sodium bismuth sulfide (NaBiS$_2$), (11$\bar{2}$0) slab, about 8 Å thick ({110} on the underlying cubic axes) by PBE → electron affinity 2.94 eV
stishovite (SiO$_2$) (P4$_2$/mnm), (100) facet, 19.0 Å film by r2SCAN → electron affinity 3.62 eV [experimental value: SiO2 (amorphous): electron affinity 0.9 eV (298 K)]
beta-Ga$_2$O$_3$, (100) facet, 6.0 Å film by PBE → electron affinity 4.78 eV [experimental value: electron affinity 4 eV (single crystal, (100) face, photoemission spectroscopy)]
rhombohedral scandium gallium oxide (ScGaO$_3$) (R3c), (11$\bar{2}$0) facet, 5.2 Å film by r2SCAN → electron affinity 3.34 eV
sphalerite ZnTe, (110) facet, 17.3 Å film by r2SCAN → electron affinity 3.34 eV [experimental value: ZnTe (cubic, F-43m): electron affinity 3.5 eV]
InScN2 (P3m1), (11-20) surface, 7.1 Å film by HSE06 → electron affinity 2.89 eV
tetragonal copper aluminum telluride (CuAlTe$_2$) (I$\bar{4}$2d), (110) facet, 4.2 Å film by WC → electron affinity 3.40 eV
BN, free-standing 2D crystal, under +1.6% of biaxial strain in its plane by optB88-vdW → electron affinity 1.54 eV